Calculations on the (11-20) surface of rhombohedral perovskite LaAlO3 (5.4 Å film) with r2SCAN yield an E_vac − E_VBM of 5.92 eV.

With PBEsol, we obtain for a Bi_Pb center (site 3 of 3) in Mg3Pb3S5Se [P3m1, No. 156] (1 in 12) a unit cell dimension a of 3.901 Å, a lattice parameter c of 19.91 Å, a mean dopant–neighbour distance over the 6 closest atoms of 2.903 Å and a change in cell volume per atom of -0.324 %.

With r2SCAN, we obtain for a neutral Ge_Hf center in HfGeO4 [C2/c, No. 15] (24-atom cell, from the pure elements) (remark: doubtful) a defect formation enthalpy ΔHf of 8.81 eV.

With HSE06, we obtain for LiOH [P4/nmm, No. 129] (under -1% of biaxial strain in the (001) plane) a calculated largest gap near EF of 6.242 eV and a calculated E_gap (HOMO-LUMO) of 6.242 eV.

With PBE, we obtain for a Cl_C center (site 2 of 2) in Hf4C3N [R-3m, No. 166] (1 in 12) (remark: doubtful) a substitution energy E_sub of 1.89 eV.

Calculations on YNbO4 [P2/c, No. 13] with PBEsol (remark: without LO-TO splitting) yield a highest optical phonon frequency at Γ of 795 cm⁻¹. In the lab, YNbO4 (M fergusonite (monoclinic), C2/c) shows a highest zone-centre phonon of 832 cm⁻¹ (Raman-active modes only, Raman spectroscopy).

With PBEsol, we obtain for KTlCl2 [P4/mmm, No. 123] a mean electronic dielectric constant ε∞ of 3.309 and a static refractive index n(0) averaged over directions of 1.819.

With optB88-vdW, we obtain for a two-dimensional crystal of FeBiSbTe4 [R3m, No. 160] (1 layer) a work function φ of 4.46 eV.

With PBEsol, we obtain for ZrSn3Te8 [R-3m, No. 166] an electronic DOS in a window of about ±0.4 eV centered on the Fermi energy of 0.616 states/eV per atom.

Calculations on hexagonal Gd2O3 [P-3m1] with LDA yield a highest spin moment of any atom of 6.778 μB.

With r2SCAN, we obtain for a neutral Li_i center in trigonal LiNbO3 (40-atom cell, from the pure elements) a defect formation enthalpy ΔHf of -0.57 eV.

Calculations on the (110) surface of gamma TiAl (10.0 Å film) with LDA yield a work function φ of 4.17 eV.

Calculations on a two-dimensional crystal of As2Se3 [C2/m, No. 12] (3 layers) with HSE06 yield an E_vac − E_VBM of 5.49 eV.

With PBEsol, we obtain for KSbO3 [R-3, No. 148] a mean atomic volume of 15.4 Å^3/atom. Experimentally, KSbO3 (R-3) has a volume of 15.11 Å³/atom (diffraction).

With PET-OMat-S (machine-learned potential), we obtain for a neutral v_Te center in PbSnSeTe [R3m, No. 160] (28-atom cell, from the pure elements) a defect formation enthalpy ΔHf of 1.92 eV.

With r2SCAN, we obtain for a two-dimensional crystal of MoReSe4 [Cm, No. 8] (2 layers) an electronic DOS in a window of about ±0.2 eV centered on the Fermi energy of 0.415 states/eV per atom.

With WC, we obtain for the (010) surface of β-Li5AlO4 (12.8 Å film) an EA of 1.46 eV.

Calculations on the (001) surface of PtCu4 [Immm, No. 71] (19.7 Å film) with LDA yield a work function φ of 4.41 eV.

Calculations on MgZn4CdO6 [C2] with revPBE+D3(BJ) yield an average electron effective mass of 0.18 m₀.

Calculations on Ga2AlPAs2 [P3m1, No. 156] with LDA yield an average electron effective mass of 0.07 m₀.

Calculations on ordered Zr0.5Ti0.5SSe [P3m1, No. 156] with PBE+D3(BJ) yield a unit cell dimension a of 3.563 Å and a lattice parameter c of 11.59 Å.

Calculations on the (110) surface of NbP [I41md, No. 109] (5.9 Å film) with rev-vdW-DF2 yield a work function φ of 4.08 eV.

Calculations on InAl2N3 [Cm, No. 8] with PBEsol yield a formation energy per atom of -0.98 eV per atom.

Calculations on a neutral v_Al center in AlN (36-atom cell, Al-rich) with LAK (remark: doubtful: it includes the strain energy of another functional's geometry) yield a defect formation enthalpy ΔHf of 9.27 eV.